Calculated properties

Q: What does B1WC give for tetragonal ordered Sr0.5Ca0.5Cu2O2 in I-4m2 (shear strain of +6.75% between the [100] and [001] directions) (remark: doubtful: the cells may differ in a second way, such as a distortion that only some of them made, so their differences needn't come from the stated change)?
A: The calculated energy band gap is 2.84 eV.

Task: estimate the r2SCAN result for hexagonal NaFeH3 in P6_3/mmc (+−+− spin arrangement) (remark: doubtful: the run may have ended in a false, metastable or unconverged electronic or spin state).
Answer: calculated energy band gap 0.90 eV

Experiment gives SrRuO3 (Pnma) at ambient pressure an ordered moment of 1.4 μB (for Ru, neutron powder diffraction).
Task: estimate the LDA+SOC result for tetragonal SrRuO3 in I4/mcm (under 3 GPa pressure).
Answer: electronic density of states near the Fermi level (within about 0.2 eV) 0.732 states/eV per atom, largest local spin magnetic moment μ_spin 0.805 Bohr magnetons and max. abs. orbital moment on a single atom 0.015 Bohr magnetons

Task: estimate the HSE06 result for SnHgZn2S4 in I-42m (-3% biaxial strain in the (001) plane) (remark: doubtful: two programs disagree under PBEsol).
Answer: electron effective mass m* 0.37 m0

Q: What does PBEsol give for orthorhombic MgSn3Se3Te in Pmm2?
A: The ΔH_f is -0.55 eV per atom.

Q: What does LDA give for tetragonal Ti2TaAl in P4/mmm (remark: doubtful: it includes the strain energy of another functional's geometry)?
A: The ΔH_f is -0.21 eV per atom.

Q: What does r2SCAN give for LaMnAl6 in P4/mmm (spins alternating (001) planes)?
A: The lattice constant a is 4.250 angstrom, the cell length c is 8.672 angstrom, the density ρ is 3.771 g cm⁻³ and the mean NN distance is 2.651 angstrom.

Q: What does PBEsol give for triclinic La18Ir3CoNi2 in P-1 (under 6 GPa pressure)?
A: The mean atomic volume is 26.1 Å³/atom.

Task: estimate the SG4 result for tetragonal ordered LaAs0.8Sb0.2 in I4/mmm (+1.5% (001) biaxial strain, out-of-plane dimension fixed).
Answer: electronic density of states near the Fermi level (within about 0.2 eV) 0.102 states/eV per atom, strain energy 7.017 meV per atom and average in-plane stress (σ_xx + σ_yy)/2 (tensile > 0) 2.515 GPa

Task: estimate the r2SCAN result for monoclinic ordered FeIn0.5Ga1.5Se4 in C2 (alternating spin-up and spin-down (001) planes).
Answer: largest local spin magnetic moment μ_spin 3.242 Bohr magnetons

Task: estimate the SCAN+rVV10 result for orthorhombic Fe5Pb in Cmmm.
Answer: electronic density of states near the Fermi level (within about 0.2 eV) 0.648 states/eV per atom, spin polarization near the Fermi level -48.24 % and largest local spin magnetic moment μ_spin 2.884 Bohr magnetons

Q: What does PBEsol give for PdPt3Si8 in Pm-3m (remark: doubtful)?
A: The electronic density of states near the Fermi level (within about 0.4 eV) is 0.318 states/eV per atom.

Q: What does SCAN give for rhombohedral ordered In0.2Ga0.2Al0.6P in R3m (ε_biax = +3.6% in the (0001) plane)?
A: The calculated energy band gap is 1.33 eV.

Task: estimate the optB88-vdW result for tetragonal VNi3Se4 in P-42m (+2% (001) biaxial strain, out-of-plane dimension fixed).
Answer: electronic density of states near the Fermi level (within about 0.2 eV) 1.063 states/eV per atom

Task: estimate the rev-vdW-DF2 result for MoW3SSe7 in P3m1.
Answer: calculated energy band gap 0.76 eV

Task: estimate the PBEsol result for Pd4Ag2ZnGa in P4/mmm.
Answer: mean atomic volume 14.7 Å³/atom